rVV10 gives manganese bismuthide (P63/mmc) ((0001) biaxial strain, ε = -1.2%) a net spin moment of 1.71 μB per atom. When unstrained MnBi (NiAs type, P63/mmc) is measured, the saturation moment per atom is 1.9 μB.

PBE predicts that In2AlN3 (P-3m1) (at 2 GPa) has a lattice constant a of 3.167 angstrom, a c of 7.850 angstrom, a D_calc of 7.271 g cm⁻³, a ⟨dNN⟩ of 2.214 angstrom, a minimum distance from Al to its nearest neighbors of 2.133 angstrom and a maximum first-shell Al–neighbour separation r_max of 2.133 angstrom.

r²SCAN+D4 gives tetragonal LaC2 (I4/mmm) (at 2 GPa) an average volume per atom of 16.6 A^3/atom. In experiments on LaC2 (I4/mmm) at ambient pressure, the volume is 16.95 Å³/atom (diffraction).

PET-MAD-S 1.6 (machine-learned potential) predicts that Ti2TaNbSi8 (Cm) (+0.5% uniaxial strain along [001]) has an average volume per atom of 14.4 A^3/atom.

PBEsol gives Fe2 Mn1 Ni6 Pt3 (Pmm2) (+3.6% (100) biaxial strain, out-of-plane dimension fixed) a ⟨dNN⟩ of 2.559 angstrom, a minimum distance from Fe to its nearest neighbors of 2.482 angstrom and a maximum first-shell Fe–neighbour separation r_max of 2.669 angstrom.

r2SCAN gives potassium hexabromoselenate(IV) (Fm-3m) ([110] axis strained uniaxially by +1%) a strain energy per atom of 0.168 meV atom⁻¹ and a uniaxial stress (tension positive) of 0.192 GPa.

PBE predicts that a two-dimensional structure of Br1 C2 I1 Y2 (uniaxial strain of +3% in the sheet plane, transverse to the shortest primitive vector) (remark: doubtful) has an electron work function of 4.65 eV.

MACE-MPA-0 (machine-learned potential) gives Co1 Mn1 P1 (Pnma) an average volume per atom of 11.3 A^3/atom. In the lab, it shows a volume of 11.64 Å³/atom (diffraction).

PBEsol predicts that CdZn3S4 (P3m1) has an average volume per atom of 20.5 A^3/atom.

PET-OMat-S (machine-learned potential) gives B4 Co3 Ni5 (Amm2) (remark: without LO-TO splitting) a highest Γ-point phonon frequency of 540 1/cm.

LDA (VWN) gives InAu2Sn (F-43m) (on the lattice of AgAu2Sn) a density of states within about 0.2 eV of the Fermi energy of 0.452 states/eV per atom and an average vF of 11.35 10⁵ m/s.

HSE06 gives MgZnO2 (P-4m2) (+1% biaxial strain in the (001) plane) a calculated smallest direct gap of 3.409 eV. Experimentally, MgZnO2 (alloy, P63mc) has a band gap of 4.5 eV (film).